Relaxed structures from a DFT study of B on S's site in HfS2 (P-3m1)

They can include metastable forms and reference structures, such as a clean host or a free molecule. Learned potentials proposed many of the starting structures, and made any amorphous part.

A periodic cell (BHf18S35, charge +4, net moment 1 μB), relaxed in HSE06:
54
Lattice="10.8913 0 0 5.4457 9.4321 0 0 0 11.7602" pbc="T T T"
Hf 5.452 3.116 0.094
Hf 7.287 6.296 0.114
Hf 14.501 6.302 0.1
S 3.544 2.121 1.389
S 7.366 2.111 1.377
S 9.098 5.127 1.376
S 12.693 5.141 1.393
S 7.178 8.45 1.374
S 10.897 8.381 1.395
S 14.599 8.459 1.38
S 5.442 5.236 1.481
S 1.599 1.19 4.285
S 9.28 1.182 4.297
B 10.883 2.103 4.299
S 10.891 3.961 4.294
S 5.436 1.051 4.372
S 9.083 7.344 4.376
S 12.704 7.33 4.355
S 5.446 7.414 4.446
S 3.569 4.158 4.452
S 7.325 4.158 4.455
Hf 5.446 3.173 5.824
Hf 3.648 6.284 5.809
Hf 7.245 6.284 5.804
Hf 10.901 6.319 5.795
Hf 9.126 9.409 5.819
Hf 12.676 9.408 5.772
Hf 1.855 3.172 6.056
Hf 9.042 3.168 6.064
Hf 5.449 9.396 6.051
S 10.907 8.383 7.23
S 3.663 2.036 7.286
S 7.222 2.024 7.268
S 5.442 5.251 7.261
S 9.117 5.315 7.286
S 12.673 5.308 7.284
S 7.335 8.39 7.287
S 14.446 8.389 7.265
S 10.896 2.098 7.422
S 3.756 4.262 10.25
S 7.128 4.269 10.242
S 5.45 7.17 10.247
S 1.763 1.08 10.332
S 5.444 1.082 10.325
S 9.12 1.069 10.307
S 10.895 4.12 10.333
S 9.051 7.31 10.333
S 12.738 7.305 10.32
Hf 2.028 3.263 11.51
Hf 8.864 3.255 11.486
Hf 5.44 9.186 11.483
Hf 10.897 6.292 11.721
Hf 9.087 9.419 11.716
Hf 12.7 9.414 11.701

A periodic cell (BHf18S35, charge +3), relaxed in HSE06 with forces of up to 0.18 eV/Å left:
54
Lattice="10.8913 0 0 5.4457 9.4321 0 0 0 11.7602" pbc="T T T"
Hf 0.045 0.004 0.039
Hf 7.3 0.008 0.07
Hf 1.85 3.102 0.093
Hf 10.916 6.269 0.087
Hf 5.396 3.161 0.163
Hf 14.493 6.316 0.186
Hf 7.233 6.359 0.193
S 10.868 8.408 1.414
S 7.298 2.127 1.501
S 9.055 5.212 1.496
S 12.674 5.182 1.54
S 14.567 8.468 1.524
S 3.568 1.884 1.596
S 5.439 5.252 1.575
S 7.377 8.582 1.575
B 1.861 1.054 2.109
S 1.709 1.116 4.033
S 5.402 1.111 4.341
S 8.989 1.109 4.329
S 3.611 4.228 4.345
S 10.796 4.239 4.333
S 5.394 7.33 4.342
S 9.008 7.341 4.342
S 7.197 4.225 4.404
S 12.649 7.365 4.361
Hf 3.636 -0.001 5.733
Hf 12.644 3.26 5.725
Hf 16.199 9.422 5.725
Hf 7.203 0.04 5.765
Hf 5.389 3.179 5.847
Hf 9.013 3.176 5.824
Hf 7.201 6.317 5.837
Hf 10.822 6.313 5.774
Hf 14.466 6.315 5.781
S 3.492 2.09 7.14
S 10.909 2.082 7.125
S 7.194 8.508 7.13
S 12.645 5.253 7.206
S 10.812 8.431 7.198
S 14.476 8.429 7.203
S 7.207 2.111 7.252
S 5.374 5.283 7.263
S 9.028 5.274 7.254
S 1.807 1.066 10.352
S 5.512 1.148 10.361
S 7.098 4.297 10.403
S 9.035 7.234 10.369
S 12.741 7.319 10.427
S 9.161 1.124 10.472
S 10.893 4.073 10.509
S 3.615 4.163 10.504
S 5.469 7.359 10.486
Hf 9.186 9.38 11.541
Hf 8.835 3.295 11.698

A periodic cell (BHf18S35, charge +2, net moment 1 μB), relaxed in HSE06 with forces of up to 0.14 eV/Å left:
54
Lattice="10.8913 0 0 5.4457 9.4321 0 0 0 11.7602" pbc="T T T"
Hf 5.381 3.143 0.076
Hf 10.932 6.311 0.115
Hf 14.523 6.303 0.099
Hf 7.234 6.363 0.115
Hf 12.71 9.407 0.078
Hf 8.751 3.345 0.36
S 3.543 2.057 1.429
S 12.705 5.079 1.404
S 7.257 8.493 1.439
S 14.65 8.47 1.412
S 5.427 5.242 1.502
S 10.947 8.376 1.491
S 7.148 2.03 1.601
S 9.069 5.381 1.616
S 1.828 1.047 4.463
S 5.459 1.049 4.475
S 9.099 1.054 4.467
S 3.65 4.195 4.478
S 7.275 4.194 4.479
S 10.905 4.181 4.469
S 5.463 7.334 4.477
S 9.088 7.339 4.477
S 12.727 7.334 4.482
Hf 3.642 0.003 5.909
Hf 7.277 0.007 5.907
Hf 1.837 3.139 5.899
Hf 5.463 3.143 5.915
Hf 9.087 3.144 5.915
Hf 3.652 6.287 5.919
Hf 7.275 6.287 5.916
Hf 10.903 6.285 5.908
Hf 5.464 9.431 5.902
S 3.647 2.097 7.343
S 10.909 2.095 7.34
S 9.091 5.236 7.349
S 12.717 5.233 7.344
S 7.277 8.384 7.342
S 10.908 8.385 7.338
S 14.538 8.393 7.347
S 7.278 2.098 7.351
S 5.466 5.236 7.352
S 2.025 0.94 10.183
S 3.671 4.22 10.306
S 5.451 7.302 10.319
S 5.546 1.067 10.372
S 9.157 1.271 10.364
S 10.738 3.994 10.364
S 7.242 4.213 10.449
S 9.118 7.231 10.399
S 12.71 7.328 10.406
B 10.546 2.28 11.142
Hf 1.928 3.072 11.589
Hf 5.556 9.388 11.627
Hf 9.127 9.404 11.7

A periodic cell (BHf18S35, charge +1), relaxed in HSE06:
54
Lattice="10.8913 0 0 5.4457 9.4321 0 0 0 11.7602" pbc="T T T"
Hf 5.379 3.15 0.044
Hf 3.64 6.302 0.053
Hf 10.935 6.282 0.104
Hf 7.217 6.356 0.1
Hf 12.74 9.422 0.07
Hf 8.752 3.35 0.439
S 3.537 2.061 1.411
S 12.734 5.072 1.367
S 7.244 8.501 1.418
S 14.673 8.45 1.377
S 5.418 5.237 1.49
S 10.957 8.373 1.489
S 7.09 2.019 1.618
S 9.054 5.45 1.633
S 1.834 1.044 4.472
S 5.462 1.046 4.478
S 9.094 1.056 4.473
S 3.647 4.193 4.479
S 7.281 4.192 4.48
S 10.903 4.189 4.47
S 5.465 7.335 4.481
S 9.091 7.34 4.479
S 12.723 7.333 4.479
Hf 0.016 0.001 5.904
Hf 7.274 0 5.908
Hf 1.832 3.141 5.9
Hf 5.464 3.142 5.909
Hf 9.092 3.146 5.92
Hf 3.648 6.288 5.911
Hf 7.28 6.286 5.914
Hf 10.902 6.29 5.908
Hf 9.098 9.43 5.91
S 3.645 2.095 7.335
S 7.28 2.094 7.342
S 10.91 2.095 7.341
S 5.464 5.239 7.341
S 9.095 5.238 7.348
S 12.716 5.236 7.339
S 7.278 8.385 7.336
S 10.912 8.382 7.343
S 14.537 8.39 7.341
S 2.093 0.906 10.159
S 3.665 4.212 10.275
S 5.46 7.303 10.282
S 5.548 1.062 10.369
S 9.13 1.284 10.434
S 10.713 4.012 10.444
S 9.117 7.23 10.405
S 12.708 7.333 10.391
S 7.258 4.204 10.453
B 10.506 2.295 11.318
Hf 1.893 3.02 11.533
Hf 0.13 0.001 11.569
Hf 9.143 9.393 11.734

A periodic cell (BHf18S35, net moment 1 μB), relaxed in HSE06:
54
Lattice="10.8913 0 0 5.4457 9.4321 0 0 0 11.7602" pbc="T T T"
Hf 3.64 6.296 0.039
Hf 5.391 3.157 0.061
Hf 7.211 6.341 0.084
Hf 10.931 6.259 0.092
Hf 12.754 9.431 0.088
Hf 8.733 3.358 0.378
S 3.544 2.047 1.438
S 12.715 5.077 1.39
S 14.67 8.445 1.392
S 7.261 8.477 1.446
S 5.399 5.248 1.498
S 10.966 8.358 1.491
S 7.102 2.025 1.614
S 9.055 5.435 1.618
S 1.829 1.047 4.465
S 5.458 1.049 4.476
S 9.096 1.054 4.466
S 3.647 4.192 4.478
S 7.278 4.191 4.481
S 10.906 4.185 4.474
S 5.464 7.34 4.479
S 9.088 7.344 4.48
S 12.726 7.336 4.476
Hf 0.016 0.004 5.902
Hf 3.645 0.006 5.907
Hf 7.276 0.005 5.902
Hf 1.834 3.136 5.901
Hf 5.462 3.142 5.91
Hf 9.089 3.141 5.916
Hf 3.649 6.287 5.909
Hf 7.276 6.285 5.911
Hf 10.903 6.29 5.904
S 3.648 2.099 7.337
S 7.277 2.095 7.342
S 10.909 2.096 7.34
S 5.462 5.238 7.34
S 9.094 5.237 7.34
S 12.717 5.234 7.335
S 7.275 8.385 7.332
S 10.909 8.387 7.335
S 14.537 8.392 7.337
S 2.102 0.911 10.168
S 3.664 4.211 10.294
S 5.439 7.324 10.287
S 5.554 1.061 10.377
S 9.146 1.278 10.427
S 10.726 4.01 10.425
S 7.232 4.215 10.394
S 9.117 7.238 10.395
S 12.701 7.345 10.392
B 10.513 2.296 11.332
Hf 0.153 0.013 11.604
Hf 1.895 3.015 11.572
Hf 9.145 9.387 11.744

A periodic cell (BHf18S35, charge -1, net moment 2 μB), relaxed in HSE06:
54
Lattice="10.8913 0 0 5.4457 9.4321 0 0 0 11.7602" pbc="T T T"
Hf 0.02 0.035 0.018
Hf 3.62 0.009 0.027
Hf 7.283 0.01 0.033
Hf 9.135 3.142 0.027
Hf 10.894 6.277 0.019
Hf 12.578 3.077 0.065
B 10.881 2.088 1.169
S 3.631 2.094 1.446
S 7.278 2.107 1.446
S 5.452 5.245 1.437
S 12.703 5.249 1.448
S 9.08 5.265 1.447
S 7.278 8.371 1.445
S 10.903 8.391 1.444
S 14.541 8.389 1.447
S 1.813 1.059 4.441
S 5.456 1.062 4.445
S 9.088 1.059 4.433
S 3.64 4.204 4.448
S 7.266 4.2 4.447
S 10.897 4.193 4.438
S 5.45 7.341 4.445
S 9.079 7.34 4.446
S 12.72 7.342 4.44
Hf 0.002 0.003 5.873
Hf 3.637 0.008 5.867
Hf 7.273 0.005 5.865
Hf 9.082 3.149 5.872
Hf 1.823 3.154 5.875
Hf 5.452 3.155 5.881
Hf 3.638 6.296 5.88
Hf 7.261 6.293 5.878
Hf 10.902 6.294 5.867
S 3.635 2.101 7.303
S 7.268 2.097 7.302
S 10.898 2.101 7.302
S 5.449 5.248 7.314
S 9.085 5.248 7.298
S 12.713 5.249 7.304
S 7.268 8.394 7.3
S 10.901 8.392 7.295
S 14.525 8.393 7.306
S 1.847 1.032 10.312
S 5.46 1.046 10.348
S 9.075 1.048 10.341
S 7.267 4.196 10.336
S 10.893 4.234 10.303
S 5.454 7.331 10.333
S 9.089 7.346 10.336
S 12.713 7.35 10.344
S 3.604 4.175 10.367
Hf 7.263 6.284 11.738
Hf 5.438 3.15 11.758
Hf 3.628 6.272 11.758

A periodic cell (BHf18S35, charge -2, net moment 1 μB), relaxed in HSE06 with forces of up to 0.12 eV/Å left:
54
Lattice="10.8913 0 0 5.4457 9.4321 0 0 0 11.7602" pbc="T T T"
Hf 3.602 0.019 0.015
Hf 10.892 6.265 0.016
Hf 7.29 0.023 0.066
Hf 10.909 0.122 0.075
Hf 9.194 3.104 0.079
Hf 12.544 3.057 0.084
B 10.86 2.085 1.169
S 3.63 2.096 1.438
S 7.229 2.114 1.448
S 5.446 5.244 1.42
S 12.706 5.249 1.433
S 9.072 5.276 1.447
S 14.521 8.349 1.442
S 7.282 8.369 1.448
S 10.888 8.388 1.439
S 1.816 1.07 4.423
S 5.455 1.075 4.424
S 9.1 1.073 4.417
S 3.643 4.21 4.443
S 7.267 4.207 4.439
S 10.905 4.201 4.429
S 12.724 7.35 4.435
S 5.456 7.353 4.445
S 9.081 7.355 4.44
Hf 7.276 0.025 5.836
Hf 3.638 0.028 5.851
Hf 10.899 0.023 5.862
Hf 1.825 3.155 5.865
Hf 5.455 3.158 5.873
Hf 9.088 3.158 5.857
Hf 3.642 6.302 5.878
Hf 7.268 6.299 5.874
Hf 10.903 6.3 5.86
S 3.64 2.113 7.296
S 7.275 2.109 7.288
S 10.899 2.116 7.296
S 5.455 5.252 7.305
S 9.091 5.252 7.292
S 12.714 5.252 7.295
S 7.275 8.406 7.286
S 10.905 8.406 7.274
S 14.525 8.409 7.288
S 1.862 1.021 10.301
S 5.463 1.034 10.34
S 9.061 1.043 10.349
S 3.594 4.171 10.338
S 7.274 4.19 10.342
S 10.889 4.251 10.3
S 9.083 7.345 10.329
S 5.451 7.353 10.334
S 12.702 7.364 10.34
Hf 5.437 3.156 11.723
Hf 3.637 6.281 11.716
Hf 7.253 6.287 11.72

A periodic cell (BHf18S35, charge -3), relaxed in HSE06:
54
Lattice="10.8913 0 0 5.4457 9.4321 0 0 0 11.7602" pbc="T T T"
Hf 3.591 0.016 0.042
Hf 7.303 0.022 0.047
Hf 10.89 6.241 0.044
Hf 10.893 0.171 0.12
Hf 9.229 3.053 0.131
Hf 12.558 3.051 0.133
B 10.891 2.092 1.193
S 5.457 5.239 1.419
S 7.281 8.341 1.446
S 10.895 8.38 1.439
S 3.668 2.084 1.457
S 7.225 2.093 1.458
S 9.06 5.273 1.452
S 12.721 5.268 1.452
S 14.511 8.344 1.451
S 1.794 1.071 4.415
S 5.45 1.079 4.425
S 9.112 1.073 4.412
S 3.64 4.212 4.448
S 7.267 4.211 4.445
S 10.894 4.206 4.426
S 5.449 7.348 4.45
S 9.068 7.341 4.437
S 12.73 7.344 4.433
Hf 3.626 0.018 5.834
Hf 7.281 0.02 5.825
Hf 10.897 0.016 5.874
Hf 5.453 3.157 5.876
Hf 9.089 3.151 5.859
Hf 12.703 3.151 5.858
Hf 3.638 6.299 5.893
Hf 7.26 6.298 5.887
Hf 10.901 6.3 5.859
S 3.633 2.102 7.285
S 7.268 2.097 7.283
S 10.899 2.11 7.305
S 5.452 5.247 7.319
S 9.093 5.249 7.298
S 12.705 5.244 7.3
S 7.275 8.398 7.298
S 10.9 8.403 7.27
S 14.515 8.399 7.296
S 1.859 1.028 10.326
S 5.45 1.024 10.343
S 9.04 1.023 10.325
S 3.613 4.174 10.346
S 7.289 4.163 10.345
S 10.9 4.218 10.332
S 9.094 7.339 10.337
S 12.693 7.343 10.345
S 5.447 7.362 10.34
Hf 5.448 3.154 11.714
Hf 3.649 6.278 11.711
Hf 7.256 6.275 11.698

A periodic cell (BHf18S35, charge -1), relaxed in HSE06 with forces of up to 0.11 eV/Å left:
54
Lattice="10.8913 0 0 5.4457 9.4321 0 0 0 11.7602" pbc="T T T"
Hf 7.192 0.025 0.009
Hf 5.511 3.122 0.018
Hf 7.291 6.2 0
Hf 16.125 9.195 0.004
Hf 3.518 0.061 0.259
B 11.338 1.839 0.324
S 7.38 2.086 1.429
S 9.135 5.14 1.411
S 5.457 5.228 1.441
S 3.653 2.216 1.503
S 12.682 5.358 1.494
S 7.158 8.267 1.479
S 14.406 8.327 1.509
S 10.849 8.407 1.505
S 1.804 1.057 4.448
S 5.442 1.061 4.456
S 9.082 1.059 4.456
S 3.628 4.197 4.464
S 7.258 4.197 4.47
S 10.888 4.191 4.46
S 5.446 7.346 4.466
S 9.068 7.343 4.463
S 12.704 7.342 4.461
Hf 3.624 0.012 5.878
Hf 7.26 0.008 5.879
Hf 10.891 0.008 5.892
Hf 1.813 3.143 5.887
Hf 5.441 3.147 5.897
Hf 9.074 3.146 5.899
Hf 7.256 6.291 5.897
Hf 10.889 6.29 5.89
Hf 14.522 6.291 5.891
S 3.623 2.099 7.325
S 7.256 2.098 7.321
S 10.892 2.103 7.327
S 5.443 5.243 7.32
S 9.075 5.248 7.321
S 12.705 5.242 7.314
S 7.262 8.398 7.323
S 10.885 8.395 7.308
S 14.518 8.392 7.312
S 5.465 7.209 10.249
S 8.935 0.925 10.282
S 3.778 4.225 10.264
S 10.945 4.382 10.254
S 12.702 7.34 10.346
S 5.303 1.022 10.403
S 7.377 4.096 10.362
S 9.013 7.466 10.409
S 1.597 1.187 10.634
Hf 9.362 2.987 11.739
Hf 12.796 3.454 11.731
Hf 3.651 6.279 11.742
Hf 10.825 6.347 11.744

A periodic cell (BHf18S35, charge +5), relaxed in DD-RSH-CAM with forces of up to 0.11 eV/Å left:
54
Lattice="10.8913 0 0 5.4457 9.4321 0 0 0 11.7602" pbc="T T T"
Hf 5.449 3.112 0.096
Hf 7.291 6.303 0.118
Hf 14.503 6.301 0.103
S 3.536 2.119 1.39
S 7.373 2.114 1.376
S 9.1 5.121 1.377
S 12.688 5.136 1.391
S 10.896 8.383 1.393
S 7.174 8.461 1.375
S 14.603 8.467 1.375
S 5.448 5.234 1.485
S 1.588 1.209 4.305
S 9.31 1.204 4.291
B 10.894 2.111 4.289
S 10.9 3.946 4.317
S 5.434 1.042 4.375
S 7.323 4.151 4.447
S 12.699 7.34 4.363
S 5.445 7.417 4.439
S 9.089 7.354 4.363
S 3.566 4.149 4.453
Hf 5.447 3.172 5.814
Hf 3.657 6.276 5.798
Hf 7.244 6.279 5.782
Hf 10.89 6.331 5.789
Hf 9.141 9.392 5.826
Hf 12.633 9.391 5.811
Hf 1.903 3.193 6.111
Hf 8.989 3.191 6.099
Hf 5.445 9.345 6.079
S 10.897 8.37 7.247
S 3.676 2.017 7.304
S 7.225 2.012 7.292
S 5.451 5.249 7.255
S 9.121 5.324 7.286
S 12.66 5.329 7.29
S 7.342 8.389 7.284
S 14.435 8.399 7.276
S 10.892 2.097 7.38
S 3.762 4.266 10.242
S 7.124 4.274 10.243
S 5.451 7.163 10.241
S 1.767 1.078 10.309
S 5.441 1.084 10.313
S 9.118 1.067 10.289
S 10.898 4.123 10.315
S 9.049 7.312 10.321
S 12.74 7.303 10.316
Hf 2.03 3.259 11.494
Hf 8.869 3.254 11.474
Hf 5.444 9.188 11.467
Hf 10.893 6.291 11.716
Hf 9.084 9.421 11.711
Hf 12.699 9.419 11.696

A periodic cell (BHf18S35, charge +4, net moment 1 μB), relaxed in DD-RSH-CAM:
54
Lattice="10.8913 0 0 5.4457 9.4321 0 0 0 11.7602" pbc="T T T"
Hf 5.451 3.116 0.1
Hf 7.287 6.296 0.12
Hf 14.502 6.301 0.105
S 3.539 2.12 1.394
S 7.371 2.111 1.381
S 9.1 5.123 1.379
S 12.691 5.137 1.396
S 10.897 8.382 1.398
S 7.176 8.454 1.377
S 14.601 8.463 1.382
S 5.443 5.235 1.491
S 1.598 1.19 4.283
S 9.282 1.183 4.296
B 10.883 2.103 4.297
S 10.892 3.96 4.292
S 5.434 1.053 4.365
S 3.568 4.156 4.448
S 9.082 7.344 4.369
S 12.704 7.329 4.351
S 5.447 7.416 4.442
S 7.326 4.157 4.451
Hf 5.447 3.172 5.823
Hf 3.649 6.283 5.808
Hf 7.247 6.284 5.803
Hf 10.899 6.321 5.794
Hf 9.127 9.409 5.817
Hf 12.674 9.409 5.769
Hf 1.858 3.173 6.06
Hf 9.039 3.17 6.068
Hf 5.449 9.393 6.055
S 10.908 8.383 7.233
S 3.665 2.034 7.29
S 7.22 2.023 7.272
S 5.444 5.251 7.264
S 9.117 5.318 7.291
S 12.671 5.311 7.287
S 7.338 8.388 7.291
S 14.443 8.387 7.267
S 10.897 2.098 7.424
S 3.759 4.263 10.248
S 7.125 4.271 10.242
S 5.45 7.166 10.246
S 1.765 1.078 10.322
S 5.443 1.085 10.322
S 9.118 1.067 10.298
S 10.896 4.122 10.325
S 9.047 7.309 10.331
S 12.741 7.303 10.32
Hf 2.028 3.261 11.505
Hf 8.865 3.254 11.481
Hf 5.441 9.187 11.478
Hf 10.896 6.292 11.721
Hf 9.086 9.421 11.716
Hf 12.699 9.416 11.7

A periodic cell (BHf18S35, charge +3), relaxed in DD-RSH-CAM with forces of up to 0.16 eV/Å left:
54
Lattice="10.8913 0 0 5.4457 9.4321 0 0 0 11.7602" pbc="T T T"
Hf 0.043 0 0.033
Hf 7.299 0.009 0.07
Hf 1.853 3.106 0.088
Hf 10.915 6.269 0.087
Hf 5.396 3.162 0.166
Hf 14.493 6.316 0.189
Hf 7.231 6.358 0.196
S 10.866 8.409 1.417
S 7.301 2.127 1.505
S 9.056 5.21 1.5
S 12.673 5.181 1.545
S 14.568 8.47 1.527
S 3.569 1.884 1.6
S 5.439 5.251 1.582
S 7.376 8.582 1.579
B 1.863 1.054 2.114
S 1.71 1.115 4.036
S 5.401 1.112 4.338
S 8.988 1.11 4.326
S 3.612 4.227 4.342
S 10.794 4.239 4.33
S 5.395 7.329 4.338
S 9.007 7.34 4.339
S 7.197 4.225 4.4
S 12.649 7.365 4.356
Hf 12.645 3.261 5.725
Hf 9.083 9.431 5.734
Hf 16.199 9.421 5.725
Hf 7.202 0.04 5.764
Hf 5.391 3.179 5.848
Hf 9.012 3.177 5.826
Hf 7.201 6.316 5.838
Hf 10.822 6.314 5.774
Hf 14.466 6.315 5.78
S 3.493 2.09 7.143
S 10.91 2.081 7.127
S 7.194 8.508 7.134
S 12.645 5.253 7.209
S 10.812 8.431 7.202
S 14.475 8.43 7.206
S 7.208 2.109 7.257
S 5.373 5.284 7.267
S 9.03 5.275 7.258
S 1.806 1.068 10.347
S 5.512 1.151 10.357
S 7.097 4.297 10.401
S 9.032 7.232 10.367
S 12.743 7.319 10.424
S 9.16 1.122 10.465
S 10.894 4.075 10.502
S 3.617 4.167 10.498
S 5.467 7.354 10.48
Hf 9.185 9.381 11.539
Hf 8.836 3.294 11.695

A periodic cell (BHf18S35, charge +2, net moment 1 μB), relaxed in DD-RSH-CAM with forces of up to 0.16 eV/Å left:
54
Lattice="10.8913 0 0 5.4457 9.4321 0 0 0 11.7602" pbc="T T T"
Hf 5.382 3.143 0.078
Hf 10.932 6.309 0.116
Hf 14.524 6.303 0.102
Hf 7.233 6.361 0.118
Hf 12.709 9.408 0.078
Hf 8.753 3.343 0.366
S 3.541 2.057 1.431
S 12.706 5.077 1.407
S 7.256 8.495 1.441
S 14.651 8.472 1.415
S 5.427 5.24 1.509
S 10.945 8.377 1.494
S 7.146 2.027 1.607
S 9.071 5.384 1.622
S 1.83 1.047 4.462
S 5.46 1.05 4.472
S 9.097 1.053 4.465
S 3.649 4.195 4.474
S 7.275 4.194 4.476
S 10.904 4.184 4.465
S 5.461 7.334 4.475
S 9.089 7.337 4.474
S 12.727 7.333 4.477
Hf 3.645 0.001 5.909
Hf 7.276 0.004 5.908
Hf 1.836 3.14 5.899
Hf 5.461 3.144 5.915
Hf 9.088 3.144 5.915
Hf 3.651 6.287 5.919
Hf 7.274 6.288 5.917
Hf 10.905 6.287 5.908
Hf 5.464 9.431 5.902
S 3.645 2.096 7.346
S 10.909 2.096 7.344
S 12.717 5.233 7.349
S 7.277 8.386 7.346
S 10.909 8.384 7.343
S 7.278 2.096 7.352
S 5.465 5.238 7.355
S 9.092 5.237 7.351
S 14.538 8.392 7.35
S 2.023 0.941 10.179
S 3.675 4.222 10.302
S 5.45 7.298 10.315
S 5.545 1.069 10.368
S 9.155 1.272 10.359
S 10.736 3.995 10.358
S 9.117 7.229 10.397
S 12.711 7.327 10.404
S 7.245 4.212 10.45
B 10.547 2.28 11.131
Hf 1.93 3.076 11.585
Hf 5.554 9.385 11.623
Hf 9.126 9.404 11.7

A periodic cell (BHf18S35, charge +1), relaxed in DD-RSH-CAM with forces of up to 0.11 eV/Å left:
54
Lattice="10.8913 0 0 5.4457 9.4321 0 0 0 11.7602" pbc="T T T"
Hf 5.379 3.152 0.045
Hf 3.642 6.301 0.054
Hf 10.936 6.281 0.105
Hf 7.215 6.356 0.102
Hf 12.741 9.422 0.07
Hf 8.75 3.352 0.44
S 3.535 2.062 1.416
S 12.736 5.071 1.372
S 14.675 8.449 1.383
S 7.243 8.502 1.424
S 5.418 5.236 1.499
S 10.957 8.373 1.494
S 7.087 2.017 1.624
S 9.054 5.453 1.638
S 1.835 1.044 4.468
S 5.461 1.045 4.475
S 9.093 1.056 4.468
S 3.647 4.193 4.474
S 7.281 4.192 4.477
S 10.903 4.189 4.466
S 5.465 7.335 4.477
S 9.091 7.34 4.474
S 12.722 7.333 4.474
Hf 0.016 0.001 5.904
Hf 7.274 0 5.908
Hf 1.832 3.141 5.899
Hf 5.464 3.142 5.909
Hf 9.093 3.146 5.921
Hf 3.647 6.289 5.91
Hf 7.281 6.287 5.914
Hf 10.902 6.29 5.909
Hf 9.097 9.429 5.912
S 3.645 2.096 7.339
S 7.28 2.094 7.347
S 10.91 2.095 7.346
S 5.464 5.239 7.343
S 12.716 5.236 7.343
S 7.277 8.385 7.341
S 10.913 8.381 7.348
S 14.538 8.39 7.346
S 9.096 5.239 7.353
S 2.092 0.907 10.156
S 3.667 4.214 10.267
S 5.459 7.3 10.274
S 5.548 1.062 10.366
S 9.128 1.286 10.43
S 10.711 4.013 10.439
S 7.258 4.204 10.447
S 9.117 7.229 10.401
S 12.708 7.331 10.388
B 10.508 2.295 11.31
Hf 1.896 3.024 11.53
Hf 5.574 9.428 11.566
Hf 9.143 9.392 11.735

A periodic cell (BHf18S35, net moment 1 μB), relaxed in DD-RSH-CAM:
54
Lattice="10.8913 0 0 5.4457 9.4321 0 0 0 11.7602" pbc="T T T"
Hf 3.64 6.296 0.039
Hf 5.391 3.157 0.062
Hf 7.21 6.34 0.086
Hf 10.931 6.259 0.093
Hf 12.754 9.431 0.089
Hf 8.733 3.36 0.381
S 3.543 2.048 1.441
S 12.717 5.075 1.394
S 14.67 8.444 1.395
S 7.261 8.478 1.449
S 5.399 5.247 1.503
S 10.966 8.359 1.496
S 7.099 2.024 1.619
S 9.055 5.438 1.623
S 1.829 1.048 4.464
S 5.458 1.048 4.474
S 9.096 1.054 4.465
S 3.647 4.193 4.473
S 7.278 4.192 4.478
S 10.905 4.186 4.47
S 5.462 7.338 4.475
S 9.089 7.343 4.477
S 12.725 7.335 4.472
Hf 0.017 0.002 5.903
Hf 3.645 0.004 5.908
Hf 7.276 0.003 5.903
Hf 1.834 3.139 5.901
Hf 5.462 3.143 5.91
Hf 9.09 3.142 5.916
Hf 3.648 6.287 5.909
Hf 7.275 6.287 5.911
Hf 10.905 6.29 5.905
S 3.647 2.098 7.34
S 7.277 2.095 7.344
S 10.91 2.096 7.342
S 5.462 5.239 7.343
S 9.094 5.238 7.343
S 12.718 5.236 7.34
S 7.276 8.385 7.337
S 10.909 8.386 7.339
S 14.538 8.391 7.341
S 2.103 0.912 10.165
S 3.667 4.213 10.287
S 5.438 7.32 10.28
S 5.553 1.062 10.374
S 9.143 1.28 10.423
S 10.724 4.011 10.422
S 7.233 4.214 10.393
S 9.116 7.237 10.393
S 12.701 7.345 10.389
B 10.514 2.295 11.323
Hf 0.152 0.007 11.601
Hf 1.899 3.019 11.568
Hf 9.145 9.387 11.745

A periodic cell (BHf18S35, charge -1, net moment 2 μB), relaxed in DD-RSH-CAM:
54
Lattice="10.8913 0 0 5.4457 9.4321 0 0 0 11.7602" pbc="T T T"
Hf 0.02 0.032 0.015
Hf 3.619 0.01 0.028
Hf 7.282 0.01 0.033
Hf 9.133 3.142 0.024
Hf 10.894 6.275 0.021
Hf 12.586 3.081 0.061
B 10.885 2.091 1.175
S 7.278 2.108 1.45
S 5.452 5.243 1.44
S 7.277 8.371 1.45
S 10.902 8.39 1.448
S 14.541 8.388 1.449
S 3.631 2.095 1.453
S 12.704 5.249 1.453
S 9.079 5.264 1.451
S 1.814 1.059 4.435
S 5.455 1.061 4.44
S 9.089 1.059 4.431
S 3.64 4.202 4.445
S 7.265 4.199 4.444
S 10.897 4.193 4.434
S 5.451 7.341 4.442
S 9.079 7.341 4.441
S 12.719 7.342 4.437
Hf 0.004 0.004 5.873
Hf 3.636 0.008 5.867
Hf 7.271 0.006 5.865
Hf 1.822 3.152 5.875
Hf 5.452 3.153 5.881
Hf 9.083 3.15 5.873
Hf 3.638 6.295 5.88
Hf 7.263 6.293 5.878
Hf 10.901 6.294 5.866
S 3.635 2.1 7.307
S 7.269 2.098 7.307
S 10.898 2.102 7.307
S 5.45 5.248 7.316
S 9.086 5.248 7.304
S 12.711 5.248 7.308
S 7.269 8.394 7.305
S 10.9 8.392 7.298
S 14.525 8.394 7.309
S 1.847 1.034 10.308
S 5.458 1.045 10.345
S 9.074 1.047 10.338
S 7.265 4.195 10.332
S 10.894 4.233 10.299
S 5.453 7.331 10.328
S 9.089 7.347 10.334
S 12.712 7.349 10.341
S 3.607 4.176 10.359
Hf 7.263 6.284 11.738
Hf 5.436 3.149 11.758
Hf 3.628 6.271 11.758
